At the GGA-PBEsol level, trigonal TaNbSi$_3$C$_5$ (P3m1) (+2% uniaxial strain along [1-100]) shows a cell volume per atom of 12.0 Å³/atom.
According to r2SCAN+D3(BJ), LiY2Cu2 (P4/mbm) has a cell volume per atom of 20.8 Å³/atom.
At the AM05 level, rhombohedral LiOsI$_6$ (R$\bar{3}$m) (at 1 GPa) (remark: doubtful) shows a cell volume per atom of 40.2 Å³/atom.
According to PET-OMat-S (machine-learned potential), tetragonal SrCu$_2$Se$_4$ (I4$_1$/a) (+3.6% biaxial strain in the (001) plane) has a cell volume per atom of 27.0 Å³/atom.
According to HSE, Ba2Cu4Sn3Bi (P-4m2) has a cell volume per atom of 24.4 Å³/atom.
At the r²SCAN level, rhombohedral Al$_5$NPAs$_3$ (R3m) (at 3 GPa) shows a cell volume per atom of 19.1 Å³/atom.
According to GGA-PBEsol, monoclinic LuBi$_3$Mo$_4$N$_{12}$ (C2) has a cell volume per atom of 15.2 Å³/atom.
At the MACE-MPA-0+D3(BJ) (machine-learned potential) level, monoclinic Cd$_3$S$_2$Te (Cc) shows a cell volume per atom of 28.1 Å³/atom.
According to GGA-PBEsol, rhombohedral Y$_4$Zn$_3$Ga (R$\bar{3}$m) (+1.2% uniaxial strain along [1-100]) has a cell volume per atom of 22.0 Å³/atom.
At the PET-OMat-S+D3(BJ) (machine-learned potential) level, triclinic C$_{14}$H$_{12}$O$_8$S$_4$ (P$\bar{1}$) (+2% biaxial strain in the (001) plane) shows a cell volume per atom of 11.5 Å³/atom. Measurements on unstrained C14H12O8S4 (P-1) find a volume of 11.43 Å³/atom (100 K, diffraction).
According to HISS, orthorhombic Cd$_2$FeHgTe$_4$ (Pmm2) has a cell volume per atom of 33.5 Å³/atom.
At the BLYP level, cubic NbIrCu$_4$ (F$\bar{4}$3m) shows a cell volume per atom of 13.8 Å³/atom.
According to EAM (force field), bcc tantalum metal (+0.5% biaxial strain in the (111) plane) has a cell volume per atom of 18.1 Å³/atom. Experimentally, unstrained Ta (Im-3m) has a volume of 18.01 Å³/atom (diffraction).
At the GGA-PBEsol level, Be2Si2PAs3 (C2) shows a cell volume per atom of 18.2 Å³/atom.
According to SevenNet-l3i5+D3(BJ) (machine-learned potential), Cs2PdSe2 (Immm) has a cell volume per atom of 32.2 Å³/atom.
At the HSE12s level, MnFe8Pt3Pd4 (P4mm) shows a cell volume per atom of 15.0 Å³/atom.
According to r²SCAN, monoclinic NbWRu2Ni4Si10 (#5) (at 1.5 GPa) has a cell volume per atom of 14.2 Å³/atom.
According to r²SCAN, trigonal BeCdHgSe$_3$ (P3m1) (+1% biaxial strain in the (0001) plane) has a cell volume per atom of 25.4 Å³/atom.
According to CHGNet 0.3.0 (machine-learned potential), tetragonal NaLiBa$_2$Nb$_4$O$_{12}$ (I4/mmm) has a cell volume per atom of 13.5 Å³/atom.
According to PET-OMat-S (machine-learned potential), trigonal Co$_8$NiAg (P3m1) has a cell volume per atom of 11.6 Å³/atom.
At the r²SCAN level, rhombohedral MgCd$_4$S$_3$Se$_2$ (R3m) shows a cell volume per atom of 26.2 Å³/atom.
According to HISS, tetragonal CrGa$_3$ (I4/mmm) (remark: not the ground state; doubtful) has a cell volume per atom of 16.4 Å³/atom.
According to PET-OMat-S (machine-learned potential), orthorhombic BaSrPbF$_6$ (Imm2) (+1% uniaxial strain along [100]) has a cell volume per atom of 18.5 Å³/atom.
At the MACE-MPA-0+D3(BJ) (machine-learned potential) level, triclinic C$_2$H$_7$ClN$_4$O$_4$Te (P$\bar{1}$) shows a cell volume per atom of 12.0 Å³/atom.
At the rVV10 level, rhombohedral carbon oxysulfide (COS) (R3m) (at 2 GPa) shows a cell volume per atom of 17.5 Å³/atom.
At the rev-vdW-DF2 level, hexagonal SnZnSeTe (P6$_3$mc) shows a cell volume per atom of 30.2 Å³/atom.
At the GGA-PBEsol level, trigonal TlMgSbBr$_6$ (P312) (at 2 GPa) shows a cell volume per atom of 30.8 Å³/atom.
At the GGA-PBEsol level, monoclinic Y$_2$FeC$_2$ (C2/m) (+3% biaxial strain in the (001) plane) shows a cell volume per atom of 15.7 Å³/atom.
At the r²SCAN level, monoclinic Cs$_2$Rb$_2$Ag$_2$PAs (Pm) shows a cell volume per atom of 34.2 Å³/atom.
According to MS2, tetragonal BaLaFeNbO$_6$ (I$\bar{4}$) (remark: doubtful) has a cell volume per atom of 12.5 Å³/atom.
At the r2SCAN+rVV10 level, Sc3Ni2Cu (P-3m1) shows a cell volume per atom of 15.9 Å³/atom.
At the PET-MAD-S 1.6 (machine-learned potential) level, orthorhombic W$_3$MoO$_{12}$ (Pmmm) (-1.6% biaxial strain in the (010) plane) shows a cell volume per atom of 13.4 Å³/atom.